At the GGA-PBE level, tetragonal IrPdGe in P4/nmm shows a lattice constant a of 3.894 Å and a lattice constant c of 6.338 Å.

At the GGA-PBEsol level, L12 TiPt3 in Pm-3m shows a volume of 14.8 Å³/atom. In the lab, it shows a volume of 14.80 Å³/atom (diffraction).

According to GGA-PBEsol, hexagonal CdZn in P-6m2 has a density of states within about 0.2 eV of the Fermi level of 0.315 states/eV per atom and a mean Fermi velocity of 11.97 10⁵ m/s.

At the GGA-PBEsol level, hexagonal CeNiAs in P63/mmc shows a lattice constant a of 4.039 Å, a lattice constant c of 7.868 Å, a density of 8.180 g/cm³, a mean distance to the nearest neighbour of 2.571 Å and a shortest distance between two atoms of 2.332 Å.

At the GGA-PBE level, orthorhombic Pt10AuAlAs2 in Pmmm shows a density of 16.86 g/cm³, a mean distance to the nearest neighbour of 2.591 Å, a lattice constant a of 3.981 Å, a lattice constant b of 7.281 Å, a lattice constant c of 7.899 Å and a mean distance from As to its 8 nearest neighbours of 2.549 Å.

At the r²SCAN+D3(BJ) level, a freestanding sheet of orthorhombic WMoSSe3 in Pmn21 (layer number N = 1) (remark: doubtful) shows an electron affinity of 3.78 eV.

According to GGA-PBEsol, orthorhombic zinc (Zn) in Cmcm has a density of states within about 0.4 eV of the Fermi level of 0.205 states/eV per atom, a Drude plasma energy (mean over directions) of 9.257 eV and a resistivity times mean free path, ρλ (mean over directions) of 9.028 10⁻¹⁶ Ω m². When Zn (P63/mmc) is measured, the plasma energy is 10.01 eV.

At the GGA-PBEsol level, the (11-20) surface of SnSi2Ge3 in P3m1 (8.1 Å film, hydrogen-capped) shows an ionization energy of 4.52 eV.

At the GGA-PBE level, a Cl-for-Se substitution (Cl_Se) in hexagonal MoSeTe in P-6m2 (substituted fraction x = 1/8) (remark: doubtful: it includes the strain energy of another functional's geometry) shows a substitution energy of 0.82 eV.

According to r²SCAN, NaAgPdH4 in I-4m2 has a calculated band gap of 0.39 eV.

According to PET-OMat-S (machine-learned potential), a neutral Li interstitial defect (Li_i) in triclinic MnZnAl4Te8 in P1 (28-atom host supercell, chemical potentials taken from the elemental phases) has a defect formation energy of -1.10 eV.

At the MACE-MPA-0 (machine-learned potential) level, HfZrO4 in Pmmn shows a volume of 11.5 Å³/atom.

According to MACE-MPA-0 (machine-learned potential), diamond cubic Si in Fd-3m has a shear modulus (Hill average) of 49.13 GPa, a Young's modulus (Hill average) of 123.9 GPa, an elastic constant C11 of 127.3 GPa, an elastic constant C12 of 65.87 GPa, an elastic constant C44 of 67.29 GPa and a Poisson's ratio (Hill average) of 0.261. Experimentally, it has a shear modulus of 68.1 GPa (isotropic-solid value), a Young's modulus of 160 GPa (roughly), a C11 of 166 GPa (cubic, single crystal, 298 K), a C12 of 63.9 GPa (diamond, single crystal, pure), a C44 of 79.6 GPa (single crystal, 298 K, adiabatic) and a Poisson's ratio of 0.279.

According to GGA-PBE, the (100) facet of polar orthorhombic zirconia (thickness t = 7.8 Å) has an electron affinity of 3.59 eV. When ZrO2 (phase not stated) is measured, the electron affinity is 2.07 eV.

According to LDA, hexagonal TiCo6Si5Ge in P-6m2 has a calculated band gap of 0.00 eV.

At the GGA-PBEsol level, a (001)-oriented film of cesium chloride (CsCl) (ca. 14 Å thick, outermost cesium exchanged for rubidium) shows an electron affinity of 1.41 eV.

According to LDA, monoclinic PtNiGe2 in P21/m has an energy of formation of -0.40 eV/atom.

At the EAM (force field) level, rhombohedral NiCu2Al4 in R3m shows a bulk modulus of 78 GPa.

According to r²SCAN, Ga2S3 in Imm2 has a calculated smallest direct gap of 2.078 eV. Measurements on Ga2S3 (Cc) find a band gap of 3.4 eV.

According to MACE-MPA-0 (machine-learned potential), the (100) surface of Co2CSe in Pmn21 (5.6 Å film) has a surface energy of 0.57 J/m2.

At the HSE06+D3(BJ) level, a freestanding sheet of antimony trisulfide (Sb2S3) shows a calculated widest gap near the Fermi level of 1.826 eV and a calculated gap between filled and empty levels of 1.826 eV.

According to HSE06@PBE, the (100) facet of tetragonal germanium dioxide (thickness t = 6.6 Å) has a calculated band gap of 4.03 eV. Experiment gives bulk GeO2 (rutile, P42/mnm) a band gap of 4.6 eV.

At the GGA-PBEsol level, the (110) facet of fluorite-type Al2Cu (thickness t = 6.1 Å) shows a density of states within about 0.2 eV of the Fermi level of 0.438 states/eV per atom.

At the GGA-PBE level, the (110) facet of cubic MnNi2Si in Fm-3m (thickness t = 6.0 Å) shows a work function of 4.62 eV.

At the GGA-PBEsol level, the (110) facet of chalcopyrite cadmium silicon arsenide (thickness t = 6.3 Å) (remark: doubtful: it includes the strain energy of another functional's geometry) shows a surface energy of 0.65 J/m2.

According to SevenNet-0+D3(BJ) (machine-learned potential), a neutral missing W atom (V_W) (site 2 of 4) in monoclinic W4S5Se3 in Pm (24-atom host supercell, chemical potentials taken from the elemental phases) has a defect formation energy of 3.12 eV.

According to rev-vdW-DF2, a neutral missing Pt atom (V_Pt) in trigonal Sn2PtS4Se2 in P-3m1 (periodic cell with 36 atoms) has a mean outward shift of the defect site's first shell of neighbours of -0.128 Å and a largest shift of a host atom of 0.786 Å.

At the PET-MAD-S 1.6 (machine-learned potential) level, trigonal In4ScAlAs6 in P3m1 shows a volume of 27.5 Å³/atom.

At the PBE+D3 level, Zn3CdS3Se in Amm2 shows a mean electron mass of 0.14 m_e.

According to MS2, a neutral missing Mg atom (V_Mg) in orthorhombic magnesium telluride (MgTe) in Cmc21 (biaxial ε_∥ = +1.5% on (10-10), 32 atoms/cell) has a net spin moment of the cell of 2 μB and a largest spin moment on one atom of 0.207 μB.

At the GGA-PBE level, the (001) surface of WRuO4 in P-421m (5.7 Å film) (remark: doubtful: it includes the strain energy of another functional's geometry) shows a surface energy of 1.54 J/m2.

According to GGA-PBE, tetragonal BaSrLa2Cu2B2O10 in P4 (remark: doubtful: it includes the strain energy of another functional's geometry) has an energy of formation of -2.60 eV/atom.